Sr<sub>6</sub>Bi<sub>2</sub>SbN (P2<sub>1</sub>/c) | r2SCAN+rVV10 | mean Bader basin volume (Sr) 22.9 Å³ | mean Bader basin volume (Bi) 66.9 Å³ | mean Bader basin volume (Sb) 55.3 Å³ | mean Bader basin volume (N) 24.8 Å³
C15H17NO (P21) | r2SCAN+rVV10 | nearest neighbours (C–H) 1.08 Å | nearest neighbours (C–O) 1.21 Å | nearest neighbours (C–C) 1.34 Å | nearest neighbours (C–N) 1.38 Å
Rh<sub>3</sub>Sb<sub>2</sub>As<sub>2</sub> (P2<sub>1</sub>/c) | r2SCAN | states at Fermi level with spin-orbit coupling 0.55 per eV per atom
CsBiVI6 (P312) | r2SCAN+U+rVV10 | sizes of spin moments (with spin-orbit coupling, V) 2.69 μB | net spin moment (with spin-orbit coupling) 3.00 μB per formula unit
SrMg<sub>3</sub>Ga (P2<sub>1</sub>/m) | r2SCAN | shear modulus 23.7 GPa | Young's modulus 57.8 GPa | Poisson ratio 0.22 | density 2.90 g/cm³ | hydrostatic bulk modulus 34.6 GPa | universal anisotropy index 0.61
KTlSiF<sub>6</sub> (P312) | r2SCAN | electron density of states mass 0.87 m_e | effective density of conduction states at 300 K 2e+19 per cm³ | distance to the next conduction band 1.31 eV | hole mass 1.9 m_e | hole density of states mass 1.9 m_e | effective density of valence states at 300 K 6.7e+19 per cm³
CoNiSb (P4/nmm) | r2SCAN | nearest neighbours (Co–Ni) 2.49 Å | nearest neighbours (Ni–Sb) 2.61 Å
CH<sub>5</sub>O<sub>3</sub>P (P2<sub>1</sub>/c) | HSE06 | calculated band gap 8.12 eV
CaCl2 (P42/mnm) | r2SCAN+rVV10 | volume 28.0 Å³/atom; vs measured: CaCl2 (Pnnm): volume = 28.09 Å³/atom (diffraction)
NdPtSn (Pnma) | r2SCAN | elastic constant (C11) 161 GPa | elastic constant (C12) 60.1 GPa | elastic constant (C13) 71.6 GPa | elastic constant (C22) 178 GPa | elastic constant (C23) 109 GPa | elastic constant (C33) 169 GPa
Sr<sub>4</sub>Au<sub>3</sub>Bi (I4/mmm) | r2SCAN | width of hyperbolic range 0.00 eV | mean interband ε2 from 800 to 2500 nm 11
Pd<sub>3</sub>Au<sub>13</sub> (Amm2) | r2SCAN | nearest neighbours (Pd–Au) 2.84 Å | nearest neighbours (Au–Au) 2.85 Å
AgMg<sub>3</sub>Cl<sub>8</sub> (C2/m) | r2SCAN+rVV10 | Curie Weiss temperature -14 K
ScHf<sub>3</sub>Co<sub>2</sub> (Pmc2<sub>1</sub>) | r2SCAN | permittivity at 633 nm (ε1) 5.5 | permittivity at 633 nm (ε2) 23
Mg2Mn3ScS8 (C2/m) | r2SCAN | mean Bader basin volume (Mg) 6.5 Å³ | mean Bader basin volume (Mn) 10.2 Å³ | mean Bader basin volume (Sc) 9.9 Å³ | mean Bader basin volume (S) 28.2 Å³
BaSrCaFeO<sub>6</sub> (F-43m) | r2SCAN+U | unscreened plasma energy of free electrons 1.67 eV | lowest plasmon 0.96 eV | width of clear window above plasmon 0.00 eV | sunlight absorbed by an opaque piece 78 % | daylight through a 10 nm film 77 % | mean interband ε2 from 800 to 2500 nm 1.9
ZrTa<sub>2</sub>Mo (Immm) | r2SCAN | formation energy -0.02 eV/atom
Ba3In2Sn2 (C2/m) | r2SCAN | mean Bader charge (Ba) 1.22 e | mean Bader charge (In) -0.65 e | mean Bader charge (Sn) -1.18 e
C16H6O8Pb2 (C2/m) | HSE06 | calculated band gap 3.25 eV
Zr<sub>2</sub>RhIr (Cmcm) | r2SCAN | interband ε2 (3 eV) 15 | interband ε2 (5 eV) 13
SrAgBiCl<sub>6</sub> (P-31c) | r2SCAN+rVV10 | field gradient Vzz (Ag) 1.15 ×10²¹ V/m² | field gradient's asymmetry (Ag) 0.00 | field gradient Vzz (Sr) 2.53 ×10²¹ V/m² | field gradient's asymmetry (Sr) 0.00 | quadrupole coupling size (Sr) 18.7 MHz | highest NQR line (Sr) 3.11 MHz
V<sub>2</sub>BC (Cmcm) | r2SCAN | mean Bader charge (V) 1.38 e | mean Bader charge (B) -1.04 e | mean Bader charge (C) -1.72 e
Rh<sub>2</sub>VTe<sub>6</sub> (C2/m) | HSE06 | calculated band gap 0.00 eV
Fe<sub>2</sub>NiPdN (P4/mmm) | r2SCAN | site moments (Fe) 2.80 μB | site moments (Ni) 0.36 μB | site moments (Pd) 0.38 μB | site moments (N) 0.04 μB